Computed values

## NiVB3 (space group Cmcm), element: Ni
r2SCAN, harmonic results
RMS displacement of Ni along one axis at 298 K (r2SCAN): 0.062 Å

## Sn2NaCsO3 (space group R32)
r2SCAN+rVV10 results
ρ_calc: 4.67 g/cm³
decomposition energy ΔE_d (compound minus competing phases): 75 meV/atom
atomisation energy per atom: 4.07 eV/atom

## TaO5As (space group Pnma)
DFT (PBEsol) results
cell volume per atom: 14.1 Å^3/atom

## NaLiSiO3 (space group Cc)
DD-r2SCANH results
lowest direct band-to-band transition energy minus band gap in DD-r2SCANH: 0.23 eV

## HfIrSi (space group Pnma)
r2SCAN meta-GGA results
computed band gap: 0.00 eV
experiment: band gap 0 eV (C37 (Co2Si type), a metal, no gap)

## geikielite (magnesium titanium trioxide)
HSE06 hybrid DFT results
cell volume per atom: 10.2 Å^3/atom
experiment: volume 10.26 Å³/atom (diffraction)

## scandium oxide bromide (space group Pmmn)
HSE06 hybrid DFT results
computed band gap: 4.81 eV

## MgInGaTe4 (space group I-4), start: r²SCAN
derived from G0W0 from r2SCAN results
distance of the one-shot GW band gap from 1.7 eV: 0.11 eV

## LaNaGe (space group Pnma)
HSE06 hybrid DFT results
computed band gap: 0.00 eV

## Hf3BaP4 (space group R-3m)
r2SCAN meta-GGA results
formation energy from the elements: -1.35 eV/atom

## MgGeO2F2 (space group Cmmm)
HSE06 hybrid DFT results
computed band gap: 5.52 eV

## Ta2Hf2Mg5N8 (space group P-3m1)
a learned potential, on a structure that the potential relaxed and DFT didn't results
MLIP-relaxed volume (no DFT relaxation): 11.37 Å^3/atom
formation energy from a machine-learning potential on its own relaxed structure without DFT relaxation: -1.277 eV/atom
ΔE_MLIP vs. competing phases (MLIP-relaxed, not DFT-relaxed): 92 meV/atom

## InZnNaTe3 (space group P21)
r2SCAN meta-GGA results
magnetic moment: 0.00 μB/atom

## Mn2Cr2Te5 (space group R-3m)
r2SCAN+rVV10 results
formation energy from the elements: -0.45 eV/atom

## MoTaB4 (space group P6/mmm)
r2SCAN meta-GGA results
rms group velocity of electrons at the Fermi energy: 6.84 10⁵ m/s

## Zn4TaHf (space group F-43m)
r2SCAN meta-GGA results
max. atomic moment: 0.66 μB
magnetisation μ_0M: 0.00 T
magnitude of the spin polarization at the Fermi level: 0.0 %
magnetic energy difference ΔE = E_other − E_FM (lowest-energy other order): -40.1 meV per magnetic atom